Computed values

Formula, Space group, System, Method, Remark, Result, observed
tetragonal Be2PtNi2, P4/nmm, spin polarisation off, GGA-PBE, -, ΔEf -0.4 eV/atom, -
cubic Tc2NbAs, Fm-3m, -, r²SCAN, -, mean atomic volume 15 Å3/atom, -
tetragonal Os2BaSi2 (001), I4/mmm, alternative termination, r²SCAN, -, surface energy 1.1 J/m², -
cubic AlRb2BO4, F-43m, -, r²SCAN, -, calculated density 4.35 g/cm³; atomization energy per atom 5.35 eV/atom, -
tetragonal AuTh2 (211), I4/mcm, -, r²SCAN, -, surface energy 1.1 J/m², -
rhombohedral Lu2C, R-3m, -, GGA-PBE, -, mean atomic volume 21 Å3/atom, -
10-µm-thick diamond-cubic carbon drift layer doped at 8×10¹⁵ cm⁻³, -, -, GGA-PBEsol, -, formation energy with respect to the binary compounds 0.0 meV per atom, -
3R-InCuO2, -, -, r2SCAN+rVV10, -, mean atomic volume 14 Å3/atom, volume = 13.60 Å³/atom (diffraction)
Pt3Sn/Ir(111) slab strained by −1.5% and held at 180 °C, -, -, VASP (RPBE), -, minimum site-exchange energy with the second layer 0.77 eV; νM–CO (atop) 489 cm^-1; desorption temperature 189 K; surface coverage of adsorbed CO 0.00 ML, -
AcPdN, P42/mmc, (001) surface, r²SCAN, -, surface energy 1.0 J/m², -
hexagonal Ag5Ba, P6/mmm, -, GGA-PBE, -, mean atomic volume 23 Å3/atom, volume = 22.42 Å³/atom (diffraction)
tetragonal NiTm2BaO5, P4/mbm, -, r²SCAN, -, G-modulus 89.3 GPa; Young's modulus 227 GPa, -
trigonal HfH2P2O6, P-3m1, -, r²SCAN, -, mean atomic volume 13 Å3/atom, -
defect chalcopyrite Ga2HgS4, -, -, r2SCAN+rVV10, -, calculated density 4.96 g/cm³; decomposition energy (negative if stable) -26 meV per atom; atomization energy per atom 3.41 eV/atom, density = 5 g/cm³ (defect chalcopyrite)
rhombohedral FeCuLa2O6, R-3, neutral O vacancy, r2SCAN+U, -, M_tot(with vacancy) − M_tot(pristine) 2 μ_B, -
triclinic Zn2P2SeS5, P-1, -, HSE06+D3, -, net magnetization 0.0 μB/atom, -
tetragonal Cu2LaGe2 (112), I4/mmm, -, r2SCAN+rVV10, -, work function Φ 4.1 eV, -
"lithium-doped SnSe with a dopant concentration of 10^19.62 cm⁻³, grown at 283 °C and anion share 1", -, -, our DFT code (r2SCAN), an upper limit, log10 of the compensating charge density in cm⁻³ 12, -
TmAl3S6, I422, -, r²SCAN, -, calculated density 3.32 g/cm³; decomposition energy (negative if stable) 72 meV per atom, -
ErTa3S6, P6322, -, r²SCAN, -, mean atomic volume 20 Å3/atom, -
"Ru(0001), 300 °C, 100 Pa", -, -, RPBE, -, minimum site-exchange energy with the second layer 0.00 eV; forward activation energy of the OH + H step 1.08 eV, -
orthorhombic Th2CsTe6 (001), Amm2, -, GGA-PBE, -, surface energy 0.2 J/m², -
hexagonal Rh3BaB2, P6/mmm, -, GGA-PBE, -, ΔEf -0.4 eV/atom, -
orthorhombic Zn2CuPd, Pmmn, -, r²SCAN, -, ΔEf -0.3 eV/atom, -
YCu2InP2, P-3m1, (0001) surface, r²SCAN, -, work function Φ 4.4 eV, -
SmLu2Pd2, Cmmm, -, r²SCAN, 4f moments left out, net magnetization 0.0 μB/atom, -
LuTeI, Pmmn, -, r2SCAN+rVV10, -, calculated density 6.57 g/cm³; decomposition energy (negative if stable) 5 meV per atom; atomization energy per atom 4.39 eV/atom, -
cubic Pb3Y, Pm-3m, -, GGA-PBE, -, calculated density 10.04 g/cm³; decomposition energy (negative if stable) 4 meV per atom; atomization energy per atom 3.55 eV/atom; DOS at EF 0.70 per eV per atom, -
orthorhombic ZnCs2O2, Ibam, -, GGA-PBEsol, -, net magnetization 0.0 μB/atom, -
rhombohedral TaAl3Li2O8, R-3m, -, r²SCAN, -, incompressibility 152 GPa, -
Si–NH–Si(O) dimer functionalized with HS– (left) and –PH2 (right) at −0.5% applied strain, -, -, r2SCAN ΔSCF with a full core hole, -, left-atom Si 2p core level shift 1.20 eV; Si 2p binding energy shift of the right atom 1.40 eV, -
hexagonal Rh9Ba2B6, P6/mmm, -, r²SCAN, -, ΔEf -0.5 eV/atom, -